Calculated properties

According to GGA-PBEsol, SrH4O2BrCl in Cm (remark: doubtful: the cell and its end members may not have kept one structure) has a mixing enthalpy with respect to C2/m SrH4O2Br2 and C2/m SrH4O2Cl2 of 0.909 meV per atom. At the GFN1-xTB (tight binding) level, ZnCu2Br4 in P-42m (remark: without LO-TO splitting) shows a top zone-centre optical mode of 189 cm^-1. In the lab, PbSe (Fm-3m) shows a band gap of 0.26 eV (halite, 298 K). At the CAM-B3LYP level, rock-salt lead monoselenide shows a calculated VBM–CBM gap of 3.03 eV. According to r²SCAN, PtIr in R-3m has a DOS within ~0.2 eV of EF of 1.261 states/eV per atom, an avg. Fermi velocity vF of 5.076 10⁵ m/s, a direction-averaged Drude plasma frequency of 8.586 eV, an unscreened plasma energy in the basal plane of 8.336 eV, an intraband plasma frequency ωp (E ∥ c) of 9.066 eV and a directionally averaged resistivity–mean free path product of 4.300 10⁻¹⁶ Ω m². At the AM05 level, Al4Pt2Co in R-3m ((0001) biaxial strain, ε = +1.2%) shows a V/N of 14.7 A^3/atom. At the GGA-PBEsol level, Zn2Li2AsP in Cm (uniaxial ε_[100] = +2.4%, ε⊥ = 0) (remark: without LO-TO splitting) shows a top zone-centre optical mode of 335 cm^-1. According to HSE, Sr5CaAs4P2 in Amm2 has an average electron effective mass of 0.21 m₀. According to vdW-DF2, Al3GaSb4 in Pmm2 has a V/N of 32.3 A^3/atom. At the PBEsol+SOC level, AuNiPt4 in P4/mmm shows a magnetic moment per atom of 0.20 Bohr magnetons per atom. At the r²SCAN level, In3AlSb4 in R3m shows a density ρ of 5.287 g/cc, an average nearest-neighbor distance ⟨dNN⟩ of 2.771 Å, a unit cell dimension a of 4.567 Å, a c-axis lattice parameter of 44.77 Å and an average Sb-site bond length (4 nearest neighbors) of 2.798 Å. At the OFR2 level, Nb5WC6 in P-6m2 shows a V/N of 11.3 A^3/atom. According to PET-OMat-S+D3(BJ) (machine-learned potential), Sr4AsSe2I in P2/m has a polycrystalline shear modulus in the Voigt-Reuss-Hill approximation of 23.44 GPa, a polycrystalline Young's modulus (Hill) of 58.43 GPa, a maximum phonon frequency at Γ (simulation cell) of 168.8 cm^-1, a Hill-averaged Poisson ratio of 0.246, a longitudinal sound speed in the polycrystalline material of 3.892 km s⁻¹ and a transverse elastic wave velocity in the polycrystal of 2.259 km s⁻¹. According to r²SCAN+rVV10, Ni2CuSc3 in P4/mmm has a V/N of 15.9 A^3/atom. According to MACE-MPA-0 (machine-learned potential), TiCu2Pt2 in I4/mmm has a V/N of 14.3 A^3/atom. In the lab, unstrained AgInS2 (chalcopyrite, I-42d) shows a band gap of 1.9 eV (298 K, low-temperature form). At the B3LYP level, chalcopyrite AgInS2 in I-42d (+3% shear strain between [100] and [001]) shows a calculated minimum vertical band gap of 1.694 eV, an energy difference ΔE with respect to the unstrained lattice of 1.861 meV per atom and a stress in shear of 0.760 GPa. At the HSE level, RuGe2 in C2/m (at 20 gigapascals) shows a minimum optical phonon frequency ω_min at the Γ point (imaginary modes negative) of 149.5 cm^-1. According to r²SCAN+rVV10, Al3NiPtRu in P4mm has an E_form of -0.84 eV atom⁻¹. At the GGA-PBEsol level, AlNiTi4 in I422 shows a DOS within ~0.2 eV of EF of 1.423 states/eV per atom, a polycrystalline shear modulus in the Voigt-Reuss-Hill approximation of 17.88 GPa, a polycrystalline Young's modulus (Hill) of 51.29 GPa, a second-order elastic constant C11 of 153.0 GPa, a second-order elastic constant C12 of 119.7 GPa and a second-order elastic constant C13 of 115.1 GPa. At the GLLB-SC level, MoZnN2 in P63/mmc shows a directionally averaged hole effective mass (harmonic mean) of 0.759 m₀. Measurements on Li (Im-3m) find a plasma energy of 6.4 eV (Drude fit to optical data). According to OFR2, body-centered cubic elemental lithium has a DOS within ~0.2 eV of EF of 0.470 states/eV per atom, an avg. Fermi velocity vF of 8.507 10⁵ m/s, a direction-averaged Drude plasma frequency of 6.832 eV and a directionally averaged resistivity–mean free path product of 9.248 10⁻¹⁶ Ω m². At the GGA-PBEsol level, Bi2Zn3Ca3SbH3 in R3 shows a directionally averaged hole effective mass (harmonic mean) of 0.123 m₀, a polycrystalline shear modulus in the Voigt-Reuss-Hill approximation of 29.19 GPa, a polycrystalline Young's modulus (Hill) of 72.71 GPa, a maximum phonon frequency at Γ (simulation cell) of 1348 cm^-1, a mixing enthalpy with respect to P3m1 CaZnSbH and P3m1 CaZnBiH of 0.982 meV per atom and a Hill-averaged Poisson ratio of 0.245. According to r²SCAN, Pt3TeS5 in Cm (uniaxial ε_[010] = +3%, ε⊥ = 0) has a DOS within ~0.2 eV of EF of 0.074 states/eV per atom. According to GGA-PBEsol, MgZn2N2 in P-3m1 (+1% biaxial strain in the (0001) plane) has a calculated minimum vertical band gap of 0.327 eV. At the r²SCANh level, AgPbTeF in P4/nmm (at 3 GPa) shows a calculated VBM–CBM gap of 1.55 eV.